Formula, Symmetry, System, Method, Remark, Result, experimental value
rhombohedral MgTiN₂, "R3̄m, No. 166", -, r²SCAN, -, a 3.011 Å; length of lattice vector c 14.93 Å; density 4.257 g cm⁻³; average distance from each atom to its closest neighbor 2.111 Å, -
RbLiS, P4/nmm, -, PBEsol, -, a 4.366 Å; length of lattice vector c 7.194 Å; density 3.014 g cm⁻³; average distance from each atom to its closest neighbor 2.777 Å, "a = 4.424, c = 7.255 Å (diffraction)"
orthorhombic Ba₆NaCd₂In₃, "Immm, No. 71", -1% (010) biaxial strain, r²SCAN, -, a 5.982 Å; lattice parameter b 8.690 Å; length of lattice vector c 17.98 Å; density 5.032 g cm⁻³; average distance from each atom to its closest neighbor 3.654 Å; smallest first-neighbour distance of sodium 3.781 Å, -
CaAuP, Amm2, -, r²SCAN, -, a 4.102 Å; lattice parameter b 4.212 Å; length of lattice vector c 7.294 Å; density 7.062 g cm⁻³; average distance from each atom to its closest neighbor 2.681 Å; mean bond length at the P site for 3-fold coordination 2.432 Å, -
monoclinic Ba₃MoO₆, "C2/m, No. 12", -, HSE06, -, a 10.48 Å; lattice parameter b 6.089 Å; length of lattice vector c 6.280 Å; density 5.992 g cm⁻³; average distance from each atom to its closest neighbor 2.135 Å; β angle of the conventional unit cell 123.3 °, -
SC16 gallium(III) arsenide, "Pa3̄, No. 205", +0.75% (111) biaxial strain, r²SCAN, -, a 6.987 Å; density 5.633 g cm⁻³; average distance from each atom to its closest neighbor 2.417 Å; smallest first-neighbour distance of gallium 2.414 Å; maximum first-shell Ga–neighbour separation r_max 2.527 Å; relative change in the (111) interplanar spacing -0.397 %, "unstrained GaAs (zincblende, F-43m): density 5.316 g/cm³ (300 K)"
orthorhombic AgAl, "Amm2, No. 38", -, r²SCAN, -, a 2.910 Å; lattice parameter b 11.13 Å; length of lattice vector c 6.611 Å; density 6.274 g cm⁻³; average distance from each atom to its closest neighbor 2.645 Å, -
tetragonal B₅N₂P₂As, "I4̄m2, No. 119", under uniaxial strain of -3% in the [001] direction, HSE06, -, a 3.010 Å; length of lattice vector c 20.62 Å; density 3.892 g cm⁻³; average distance from each atom to its closest neighbor 1.785 Å; smallest first-neighbour distance of arsenic 1.959 Å; maximum first-shell As–neighbour separation r_max 1.959 Å, -
L11 PdAg, "R3̄m, No. 166", -, r²SCAN, -, a 2.823 Å; length of lattice vector c 13.86 Å; density 11.15 g cm⁻³; average distance from each atom to its closest neighbor 2.823 Å; mean bond length at the Ag site for 12-fold coordination 2.825 Å, -
monoclinic CaPAs, "P2₁/m, No. 11", -, PBEsol, -, a 4.477 Å; lattice parameter b 3.646 Å; length of lattice vector c 7.930 Å; density 3.864 g cm⁻³; average distance from each atom to its closest neighbor 2.554 Å; mean bond length at the Ca site for 12-fold coordination 3.191 Å, -
tetragonal Al₃P₂As, "I4̄m2, No. 119", -, PBEsol, -, a 3.920 Å; length of lattice vector c 16.60 Å; density 2.836 g cm⁻³; average distance from each atom to its closest neighbor 2.389 Å, -
C15 NdPt₂, -, -, PBEsol, doubtful: the cell may not be fully relaxed, a 7.642 Å; density 15.91 g cm⁻³; average distance from each atom to its closest neighbor 2.857 Å; mean bond length at the Pt site for 6-fold coordination 2.702 Å, a = 7.694 Å (C15 Cu2Mg type)